Task: estimate the DFT-r2SCAN result for CrNiRh in Pmma.
Answer: volume 12.5 Å³ per atom

Q: What does r2SCAN+rVV10 give for NbPS3 in R-3?
A: The volume is 19.1 Å³ per atom.

Task: estimate the r2SCAN+rVV10 result for CsNb<sub>3</sub>S<sub>6</sub> in P-62m.
Answer: volume 25.8 Å³ per atom

Q: What does DFT-r2SCAN give for Lu2(CN2)3 in R-3c?
A: The calculated band gap is 4.51 eV.

Q: What does DFT-HSE06 give for Cd3TeSe2I4 in Pm?
A: The calculated band gap is 1.68 eV.

Q: What does r2SCAN+rVV10 give for gadolinium borate (GdBO<sub>3</sub>) in P2<sub>1</sub>/m?
A: The shear modulus is 43 GPa and the Young's modulus is 117 GPa.

Q: What does r2SCAN+D3 give for BaLaO<sub>2</sub>Br in I4<sub>1</sub>/amd?
A: The net moment is 0.00 μB per atom.

Task: estimate the PBEsol+DMFT at 600 K, paramagnetic result for Ba<sub>2</sub>MnRhO<sub>6</sub> in C2/m (double counting: following, kelvin: 600).
Answer: gap of the paramagnet by DMFT 0.0 eV, paramagnet's largest lasting local moment along one axis by DMFT 2.7 μB and largest instantaneous local moment along one axis by DMFT 3.01 μB

Task: estimate the DFT-r2SCAN result for MgZrSi in P4/nmm.
Answer: volume 18.5 Å³ per atom

Q: What does DFT-r2SCAN give for NaEuOs<sub>4</sub>P<sub>4</sub> in P4/mmm?
A: The net moment is 0.00 μB per atom.

Task: estimate the DFT-PBE result for lithium borohydride (LiBH<sub>4</sub>) in F-43m.
Answer: volume 7.9 Å³ per atom

Task: estimate the r2SCAN+rVV10 result for CdP<sub>8</sub>Te in P2.
Answer: shear modulus 16 GPa and Young's modulus 40 GPa

Q: What does DFT-HSE06 give for KCuHfSe<sub>3</sub> in Cmcm?
A: The calculated least direct gap is 1.15 eV.
As measured, KCuHfSe3 (P21/m) has a band gap of 1.3 eV (powder, diffuse reflectance).

Task: estimate the DFT-PBE result for V<sub>3</sub>HO<sub>3</sub> in Pm-3m.
Answer: volume 8.7 Å³ per atom

Task: estimate the r2SCAN+U+rVV10 result for V<sub>2</sub>MoCl<sub>7</sub> in C2/m.
Answer: net moment 0.00 μB per atom

Task: estimate the vdW-DF3-opt2 result for ScHI in R-3m.
Answer: density 4.85 g/cm³, energy above competing phases -7 meV/atom and states at Fermi level 0.16 per eV per atom